First-principles data

Calculations on the (11-20) surface of wurtzite ZnTe (P63mc) (4.4 Å film) with HSE06@PBE yield a calculated band gap of 3.5 eV. As measured, ZnTe (P63mc) has an optical gap of 3.13 eV (nanostructure, 1.5 nm, (11-20) face, UV-Vis absorption).
Calculations on tetragonal ordered Mg0.5Zn0.5O (P-4m2, no. 115) with HSE06 yield a calculated band gap of 3.6 eV. As measured, Mg0.5Zn0.5O (alloy, P63mc) has a band gap of 4.5 eV (film).
Calculations on orthorhombic Al2GaAs3 (Imm2, no. 44) with HSE06 yield a calculated band gap of 2.1 eV.
Calculations on CdZnTe2 (P3m1) with r2SCAN+D3(BJ) yield a calculated band gap of 1.2 eV.
With HSE06, we obtain for a sheet of SnPb3S2Se2 a calculated band gap of 2.0 eV.
Calculations on tetragonal TiHf2SiO8 (I-4m2, no. 119) with LDA yield a calculated band gap of 3.8 eV.
Calculations on rhombohedral In4Al5Ni6 (R3, no. 146) with LDA yield a calculated band gap of 0.0 eV.
Calculations on a (001)-oriented surface of B20 RuGe (P213, no. 198) (9.7 Å thick) with BLYP yield a calculated band gap of 0.0 eV. Experiment gives bulk RuGe (B20 cubic, P213) a band gap of 0.15 eV (ceramic, electrical resistivity).
With PBE, we obtain for the (100) surface of MnCoB2 (Pmn21) (6.0 Å film) a calculated band gap of 0.0 eV.
With PBE+SOC, we obtain for cubic Ir3Ru (Pm-3m, no. 221) a calculated band gap of 0.0 eV.
With PBE, we obtain for a (11-20)-oriented surface of rhombohedral Ga2S3 (R-3, no. 148) (6.2 Å thick) (remark: doubtful: the cells may differ in a second way, such as a distortion that only some of them made, so their differences needn't come from the stated change) a calculated band gap of 2.2 eV. In experiments on bulk Ga2S3 (α, monoclinic, Cc), the optical gap is 3.44 eV.
Calculations on a (111)-oriented surface of cubic MgLa3 (Pm-3m, no. 221) (5.8 Å thick) with PBE yield a calculated band gap of 0.0 eV.
With HSE06@PBE, we obtain for trigonal AlBNP (P3m1, no. 156) a calculated band gap of 2.1 eV.
With HSE06@PBE, we obtain for orthorhombic ordered Hf0.5Zr0.5O2 (Pmmn, no. 59) a calculated band gap of 6.2 eV.
Calculations on the (110) surface of ScInN2 (P4/mmm) (9.1 Å film) with HSE06 yield a calculated band gap of 1.0 eV.
With HSE06@PBE, we obtain for the (100) surface of BaS2 (Cmmm) (8.6 Å film) a calculated band gap of 1.9 eV. When BaS2 (C2/c) is measured, the band gap is 2.7 eV (film, 295 K, optical transmission).
With vdW-DF-C09, we obtain for ZrSeTe (P3m1) a calculated band gap of 0.0 eV.
With TPSS, we obtain for tetragonal ZnTh2 (I4/mcm, no. 140) a calculated band gap of 0.0 eV.
With LDA, we obtain for a 2D slab of monoclinic Mo2WSe6 (Cm, no. 8) (1-layer-thick film) a calculated band gap of 1.6 eV.
With PBE+D3, we obtain for a 2D slab of rhombohedral Bi2SeTe2 (R3m, no. 160) (2-layer) a calculated band gap of 0.6 eV. When bulk Bi2SeTe2 (R-3m) is measured, the band gap is 0.29 eV (maximum of Bi2Te3-Bi2Se3 solid solutions, near this composition).
Calculations on a (110)-oriented surface of Heusler-type Mn3Si (7.9 Å thick) with RPBE yield a calculated band gap of 0.0 eV. Measurements on bulk Mn3Si (Fm-3m) find a band gap of 0 eV (a metal, no gap).
With PBE, we obtain for a (110)-oriented surface of anatase-type SnO2 (I41/amd, no. 141) (5.7 Å thick) a calculated band gap of 2.1 eV. As measured, bulk SnO2 (P42/mnm) has a band gap of 3.6 eV (bulk).
Calculations on cubic ordered Mg0.5Zn0.5Sc2S4 (F-43m, no. 216) with PBE0 yield a calculated band gap of 2.7 eV.
Calculations on a (110)-oriented surface of chalcopyrite GaAgS2 (I-42d, no. 122) (18.0 Å thick) with r2SCAN+D4 yield a calculated band gap of 1.9 eV. Experiment gives bulk GaAgS2 (I-42d) a band gap of 2.56 eV.